We ran PBE on CuAlSiSe4 [Aem2] and found that its ρ is 4.369 g cm⁻³, its mean distance to the closest neighbouring atom is 2.335 Å, its unit cell dimension a is 7.781 Å, its b lattice parameter is 7.839 Å and its c-axis lattice parameter is 10.83 Å. In the lab, CuAlSiSe4 (tetragonal) shows a density of 4.23 g/cm³.
When LaGdO3 (lanthanum gadolinium oxide) [P3m1] (+2% biaxial strain in the (0001) plane, other dimensions held) is calculated with PBE, the net spin moment is 1.40 Bohr magnetons per atom.
We ran PBE on the Ho-Cr-Al compound HoCr4Al8 [I4/mmm] and found that its unit cell dimension a is 8.918 Å and its c-axis lattice parameter is 5.051 Å.
We ran PET-OMat-S (machine-learned potential) on the magnesium cadmium mercury telluride MgCd2HgTe4 [Pm] and found that its lowest optical-branch frequency at the BZ center (negative for an imaginary mode) is 20.81 cm⁻¹.
When Na12In2CuAgO8 [Amm2] is calculated with HSE06, the theoretical E_gap is 0.00 eV.
When Ge3Si [C2/m] (+1% uniaxial strain along [001]) is calculated with GFN1-xTB (tight binding), the lowest optical-branch frequency at the BZ center (negative for an imaginary mode) is 54.27 cm⁻¹.
We ran LDA on CCTO (calcium copper titanate) and found that its electronic density of states near the Fermi level (within about 0.4 eV) is 0.358 states/eV per atom and its maximum spin magnetic moment on a single atom is 0.001 μ_B. In the lab, it shows an ordered moment of 1 μB (perovskite-like, powder, for Cu, neutron diffraction).
When SrWO3 [Pm-3m] (on the lattice of BaWO3) is calculated with PET-OMAD-S (machine-learned potential), the longitudinal wave velocity of the polycrystalline aggregate is 5.458 km/s, the transverse sound velocity vt of the polycrystalline aggregate is 2.598 km/s and the ΘD (elastic) is 369.3 K.
We ran PBEsol on the gallium aluminum phosphide GaAlP2 [R3m] (on the lattice of GaAlAs2) and found that its lowest optical-branch frequency at the BZ center (negative for an imaginary mode) is 100.6 cm⁻¹.
We ran PBEsol on the lanthanum bismuth aluminum oxide LaBiAl2O6 [P-3m1] (on the lattice of LaYAl2O6) and found that its me* is 0.46 m₀.
We ran PBE+D3(BJ) on β-indium monoselenide and found that its theoretical Eg (direct) is 0.373 eV. Experimentally, InSe (P63/mmc) has a band gap of 1.34 eV (as the energy of the lowest free exciton, at 17 K, by optical absorption, on a single crystal).
When the copper indium aluminum oxide Cu2InAlO4 [P2/m] is calculated with r2SCAN+rVV10, the reciprocal of the direction-averaged inverse hole effective mass is 1.216 m₀.
We ran PBE on MnP-type PtGe [Pnma] (+2.25% shear strain between [001] and [010]) and found that its theoretical E_gap is 0.00 eV. Measurements on unstrained PtGe (Pnma) find a band gap of 0 eV (a metal, no gap).
We ran PET-OMat-S (machine-learned potential) on Ga7N2P5 [R3m] (+1.5% biaxial strain in the (0001) plane) and found that its strain energy Es is 4.578 meV/atom and its average in-plane stress (tensile positive) is 2.636 GPa.
We ran LDA on TiNbC2 [P4/mmm] and found that its average volume per atom is 10.4 Å3/atom.
We ran PBEsol on the Mn-Fe compound MnFe [P4/mmm] (remark: doubtful) and found that its unit cell dimension a is 2.423 Å, its c-axis lattice parameter is 3.434 Å, its ρ is 9.127 g cm⁻³, its mean distance to the closest neighbouring atom is 2.423 Å, its minimum first-shell coordination distance d_min of Fe is 2.423 Å and its maximum distance from Fe to its first-shell neighbors is 2.425 Å.